Calculated properties

At the PET-OMat-S (machine-learned potential) level, BaMg2Bi2 (P-3m1, trigonal) shows a cell volume per atom of 35.2 Å^3/atom. In experiments on BaMg2Bi2 (P-3m1), the volume is 33.63 Å³/atom (diffraction).
According to GGA-PBEsol, Pb2HfNbO6 (P4/mmm, tetragonal) (uniaxial strain ε = +0.5% along [001]) has a cell volume per atom of 13.6 Å^3/atom.
At the PET-MAD-S 1.6 (machine-learned potential) level, GaAl2P3 (P3m1) shows a cell volume per atom of 20.4 Å^3/atom.
According to GFN1-xTB (tight binding), GeTi3O8 (P-4m2, tetragonal) (remark: doubtful: it relaxed to a cell whose proportions differ from the given one's by over 8%) has a cell volume per atom of 10.2 Å^3/atom.
According to PET-MAD-S 1.6 (machine-learned potential), Rb4GaVF12 (P-3m1, trigonal) has a cell volume per atom of 16.4 Å^3/atom.
At the GGA-PBE level, L10 FeNi (P4/mmm) (-1% uniaxial strain along [110]) shows a cell volume per atom of 11.4 Å^3/atom. Measurements on unstrained FeNi (P4/mmm) find a volume of 11.49 Å³/atom (diffraction).
At the GGA-PBEsol level, KLaNBr (R3m) shows a cell volume per atom of 24.7 Å^3/atom.
According to GGA-PBEsol, TiHfCSi (R3m, rhombohedral) has a cell volume per atom of 14.0 Å^3/atom.
According to PBE+D3(BJ), ZrRe2O8 (P-3m1, trigonal) has a cell volume per atom of 16.7 Å^3/atom.
According to MEAM (force field), NiCu5 (P4/mmm) (+1% uniaxial strain along [100]) has a cell volume per atom of 11.7 Å^3/atom.
At the GGA-PBE level, BaFe4Sn2 (I4/mcm) shows a cell volume per atom of 19.4 Å^3/atom.
According to optB88-vdW, NbNiSi (F-43m, cubic) has a cell volume per atom of 15.2 Å^3/atom.
At the r²SCAN+rVV10 level, ordered Ga0.5Al0.5As0.5Sb0.5 (R3m, rhombohedral) ((0001) biaxial strain, ε = +1.6%) shows a cell volume per atom of 26.2 Å^3/atom.
According to PBE+D3, LaAs (F-43m, cubic) has a cell volume per atom of 39.1 Å^3/atom. Experiment gives LaAs (Fm-3m) a volume of 29.09 Å³/atom (diffraction).
At the rigid-ion Morse (force field) level, Ba2SrTi3O9 (Amm2, orthorhombic) ((001) biaxial strain, ε = -1.6%) (remark: doubtful) shows a cell volume per atom of 12.3 Å^3/atom.
At the GGA-PBEsol level, MnGa2S4 (I-4, tetragonal) shows a cell volume per atom of 21.2 Å^3/atom. Experiment gives MnGa2S4 (C2/c) a volume of 20.77 Å³/atom (diffraction).
According to SevenNet-l3i5 (machine-learned potential), ScTaO4 (Cmc21, orthorhombic) (at a pressure of 10 GPa) has a cell volume per atom of 12.0 Å^3/atom.
According to AM05, ScNbSi4 (I4/mmm, tetragonal) has a cell volume per atom of 17.0 Å^3/atom.
At the GGA-PBE level, ZrPd2NiGe4 (Pm, monoclinic) shows a cell volume per atom of 17.2 Å^3/atom.
According to PET-OMat-S (machine-learned potential), NaZnAs (P4/nmm, tetragonal) has a cell volume per atom of 21.0 Å^3/atom.
According to GFN1-xTB (tight binding), MoWS4 (P-6m2) (+2% biaxial strain in the (0001) plane) (remark: doubtful: it relaxed to a cell whose proportions differ from the given one's by over 8%) has a cell volume per atom of 17.9 Å^3/atom.
At the r²SCAN level, Na3InF6 (Fm-3m, cubic) shows a cell volume per atom of 14.8 Å^3/atom.
According to GGA-PBE, BaBPF10 (P-62m, hexagonal) has a cell volume per atom of 15.6 Å^3/atom.
At the r²SCAN+rVV10 level, ordered W0.5Mo0.5O3 (Pmn21, orthorhombic) shows a cell volume per atom of 12.3 Å^3/atom.
At the revPBE level, L12 MnPt3 shows a cell volume per atom of 15.4 Å^3/atom. When it is measured, the volume is 14.83 Å³/atom (diffraction).
At the GGA-PBEsol level, Hg2TeS (R-3m) shows a cell volume per atom of 23.8 Å^3/atom.
According to GGA-PBEsol, LiNbO3 (C2/m, monoclinic) has a cell volume per atom of 11.9 Å^3/atom. In experiments on LiNbO3 (R3c), the volume is 10.62 Å³/atom (293 K, diffraction).
According to PET-MAD-S 1.6 (machine-learned potential), RbCu3S2 (C2/m, monoclinic) has a cell volume per atom of 18.6 Å^3/atom.
At the PET-MAD-S 1.6 (machine-learned potential) level, Ag4Bi (Ccce) (at 1 GPa) shows a cell volume per atom of 21.1 Å^3/atom.
According to SevenNet-l3i5 (machine-learned potential), Hf4CN3 (Pmmm, orthorhombic) (uniaxial strain ε = -2.4% along [001]) has a cell volume per atom of 11.8 Å^3/atom.
According to MACE-MPA-0 (machine-learned potential), V2O3 (Pnma, orthorhombic) has a cell volume per atom of 10.0 Å^3/atom. In experiments on V2O3 (R-3c), the volume is 9.88 Å³/atom (diffraction).
At the GGA-PBEsol level, ordered Mg0.5Hg0.25Zn0.25S (P4mm, tetragonal) shows a cell volume per atom of 18.0 Å^3/atom.